| Compound | Space group | System | Method | Result | experimental value |
|---|---|---|---|---|---|
| Cu3VSe3Te | R3m | - | DFT-r2SCAN | computed minimum direct band gap 1.254 eV | - |
| tetragonal Al4GaP5 | I-4m2 | in the unit cell of GaAl4As5 | HSEsol | computed minimum direct band gap 2.397 eV | - |
| tetragonal InAuBa2O4 | P4/mmm | - | DFT-HSE06 | computed minimum direct band gap 3.247 eV | - |
| monoclinic LuY5N6 | C2/m | - | HISS | computed minimum direct band gap 2.136 eV | - |
| AsNO | I212121 | - | DFT-r2SCAN | computed minimum direct band gap 3.551 eV | - |
| Mg2ZnO3 | I4/mmm | +1.6% uniaxial strain along [001], other dimensions held | DFT-HSE06 | computed minimum direct band gap 5.013 eV | - |
| rhombohedral InZn3ScO6 | R3m | pressurized to 8 GPa | DFT (LDA) | computed minimum direct band gap 1.463 eV | - |
| rutile-type zirconia | - | (001)-plane biaxial strain: +1% | DFT-HSE06 | computed minimum direct band gap 5.140 eV | unstrained ZrO2 (monoclinic, P21/c): smallest direct gap = 5.3 eV (electron energy loss spectroscopy) |
| LiF | Fm-3m | -0.8% biaxial strain in the (110) plane | DFT (LDA) | computed minimum direct band gap 9.358 eV | unstrained LiF (Fm-3m): band gap = 14.2 eV (bulk) |
| tetragonal TiCu2Ag2Te4 | I-42m | - | r2SCAN+rVV10 | computed minimum direct band gap 1.228 eV | - |
| tetragonal CaKRbH4 | I4mm | shear strain of +5.4% between the [001] and [100] directions | DFT-r2SCAN | computed minimum direct band gap 3.830 eV | - |
| triclinic AlGaMgSeS2Te | P1 | +1.6% biaxial (001) strain at constant perpendicular cell length | HSE12 | computed minimum direct band gap 3.242 eV; E_strain 3.392 meV atom⁻¹; average in-plane stress (tensile positive) 1.287 GPa | - |